- galena (lead monosulfide), on the r2SCAN+rVV10 structure: r²SCAN ε_inf 14.4 [experimental value: electronic permittivity 17.2 (298 K)]
- spinel tritin tetranitride: r²SCAN+D3 atomic volume 13.1 Å³ per atom
- CdSb in Pbca: revPBE+D3 atomic volume 28.1 Å³ per atom [experimental value: volume 28.46 Å³/atom (diffraction)]
- zinc gallium oxide spinel: r²SCAN+D4 static k value 10.4 [experimental value: static permittivity 9.8 (spinel, ceramic)]